First-principles data

When a neutral vacant palladium site (VPd) (site 2 of 3) in PtPd5Si3 [Amm2] (36-atom supercell) is calculated with GGA-PBE, the density of states within about 0.4 eV of the Fermi level is 0.226 states/eV per atom.
We ran GGA-PBEsol on Cd2HgSeTe2 [P3m1] (remark: doubtful) and found that its shear modulus (Hill average) is 13.13 GPa, its Young's modulus (Hill average) is 35.86 GPa, its elastic constant C11 is 65.50 GPa, its elastic constant C12 is 37.58 GPa, its elastic constant C13 is 30.53 GPa and its elastic constant C33 is 71.12 GPa.
We ran GGA-PBE on AlCu [R-3m] and found that its lattice constant a is 2.786 Å, its lattice constant c is 12.39 Å, its density is 5.414 g/cm³, its mean distance to the nearest neighbour is 2.618 Å and its shortest distance between two atoms is 2.618 Å. When AlCu (η, C2/m) is measured, the density is 5.31 g/cm³.
We ran LDA on RuNiGe2(100) surface [Pmn21] (film thickness 9.4 Å) (remark: doubtful: it includes the strain energy of another functional's geometry) and found that its surface energy is 1.97 J/m2.
We ran PET-OMAD-S+D3(BJ) (machine-learned potential) on B2Al2P3As [Amm2] and found that its volume is 15.8 Å³/atom.
We ran GGA-PBEsol on TlGaTe2(101) surface [I4/mcm] (film thickness 5.3 Å) and found that its mean distance to the nearest neighbour is 2.787 Å, its distance between the film's outermost nuclei is 3.239 Å and its shortest distance between two atoms is 2.637 Å.
We ran GGA-PBE on a freestanding sheet of Sn2SiGeSe4S4 and found that its formation energy is -0.29 eV/atom.
We ran GGA-PBEsol on a silicon atom occupying an arsenic lattice site (SiAs) in proustite (Ag3AsS3) (site fraction 1/4) and found that its net spin moment of the cell is 0.916 μB and its largest spin moment on one atom is 0.114 μB.
When CdCl2 [R-3m] is calculated with HSE06@PBE, the calculated smallest direct gap is 4.914 eV. Experiment gives it a band gap of 6.4 eV (single crystal, near-normal-incidence reflectance).
When a neutral vacant cadmium site (VCd) in CdZn3S2Se2 [P3m1] (relative to the pure elements, supercell of 32 atoms) is calculated with MACE-MPA-0+D3(BJ) (machine-learned potential), the formation energy is 2.85 eV.
When an arsenic atom occupying a silicon lattice site (AsSi) (next to 4 Si) in GeSi2 [P3m1] (site fraction 1/16) is calculated with MS2 (remark: doubtful: the moment doesn't fit the electron count, so bands are partly filled on this k-mesh), the net spin moment of the cell is 0.721 μB and the largest spin moment on one atom is 0.032 μB.
When a nitrogen atom occupying an oxygen lattice site (NO) in anatase-type ZrO2 (site fraction 1/20) is calculated with HSE06@PBE, the calculated widest gap near the Fermi level is 2.530 eV, the calculated gap between filled and empty levels is 2.399 eV, the net spin moment of the cell is 1 μB and the largest spin moment on one atom is 0.257 μB. Measurements on undoped ZrO2 (phase not stated) find a band gap of 5.8 eV (indirect).
When In2AlGaP2As2 [Fmm2] is calculated with r²SCAN, the shear modulus (Hill average) is 39.14 GPa, the Young's modulus (Hill average) is 99.25 GPa, the energy of mixing from InGaPAs and InAlPAs in the Pmm2 structure is 1.066 meV/atom, the Poisson's ratio (Hill average) is 0.268, the Vickers hardness (empirical estimate) is 5.910 GPa and the longitudinal speed of sound in a polycrystal is 5.170 km/s.
We ran GGA-PBEsol on an indium atom occupying a silver lattice site (InAg) in AgAl [R-3m] (site fraction 1/16) and found that its lattice constant a is 2.945 Å, its lattice constant c is 13.15 Å, its mean distance from the doped site to its 12 nearest neighbours is 2.915 Å and its change in volume per atom is 1.768 %.
When GaAlWO6 [P-421m] is calculated with PBE0@PBE, the calculated smallest direct gap is 3.878 eV.
When TiTaSi4(010) surface [Amm2] (film thickness 3.5 Å) is calculated with GGA-PBEsol, the surface energy is 2.25 J/m2.
When M'-YTaO4 [P2/c] is calculated with GGA-PBE, the formation energy is -3.29 eV/atom. As measured, it has a formation enthalpy of -2067 kJ/mol (M' monoclinic, powder, 298 K, oxide melt solution calorimetry with literature oxide enthalpies).
When tetragonal SrTiO3 [I4/mcm] is calculated with GGA-PBEsol, the electron effective mass is 0.58 m_e. Experiment gives it an electron mass of 1.5 m_e (single crystal, quantum oscillations).
When a neutral vacant tellurium site (VTe) in ordered MnSe0.5Te0.5 [Cm] (32-atom supercell) is calculated with GGA-PBE (remark: doubtful: the cell, or its vacuum, may be too small for this result), the mean outward shift of the defect site's first shell of neighbours is -0.077 Å and the largest shift of a host atom is 1.308 Å.
We ran PET-OMat-S (machine-learned potential) on Co2Ni3CuAl6 [Pmm2] and found that its volume is 12.1 Å³/atom.
We ran optB86b-vdW on Ge7C [P-3m1] and found that its density of states within about 0.4 eV of the Fermi level is 0.127 states/eV per atom.
When the (010) surface of NiSi [Pmmn] (9.8 Å film) is calculated with GGA-PBEsol, the density of states within about 0.2 eV of the Fermi level is 0.358 states/eV per atom.
When HfZrN2I2 [R3m] is calculated with PBE+D3(BJ), the volume is 20.4 Å³/atom.
When a bismuth atom occupying a titanium lattice site (BiTi) (site 2 of 2) in SrPbTi2O6 [P4mm] (x_Bi = 25%) is calculated with WC (remark: doubtful), the net spin moment of the cell is 0.001 μB and the largest spin moment on one atom is 0.000 μB.
When orthorhombic NiGe [Pnma] is calculated with GGA-PBE, the density of states within about 0.2 eV of the Fermi level is 0.300 states/eV per atom.
When the (001) surface of Ge4Si [C2/m] (8.5 Å film, hydrogen-capped) is calculated with GGA-PBEsol, the electron affinity is 3.50 eV.
We ran GGA-PBE on a tin atom occupying an arsenic lattice site (SnAs) (site 2 of 2) in NbMoAs2 [P-3m1] (site fraction 1/16) and found that its density of states within about 0.4 eV of the Fermi level is 0.488 states/eV per atom.
We ran GGA-PBE on GaAl2P3(11-20) surface [P3m1] (film thickness 5.8 Å) (remark: doubtful: it includes the strain energy of another functional's geometry) and found that its surface energy is 0.90 J/m2.
We ran r²SCAN on Au5CuSn6 [R-3] and found that its lattice constant a is 7.509 Å, its lattice constant c is 16.44 Å, its density is 10.93 g/cm³, its mean distance to the nearest neighbour is 2.751 Å and its mean distance from Au to its 8 nearest neighbours is 2.839 Å.
When Ga2BSbP2 [P1] is calculated with r²SCAN (remark: doubtful: it includes the strain energy of another functional's geometry), the energy of mixing from Ga2BP3 and Ga2BSb3 in the Cc structure is 73.71 meV/atom.
We ran GGA-PBE on a (0001) film of Ag (about 7 Å thick, with Au for the outermost Ag) and found that its mean distance to the nearest neighbour is 2.917 Å, its height between the outermost atoms is 4.796 Å and its distance from a replaced site to the nearest atom of the rest of the film is 2.930 Å.
When a thin (0001)-oriented layer of Pb3Sn (around 11 Å in thickness) is calculated with GGA-PBEsol, the work function is 3.96 eV.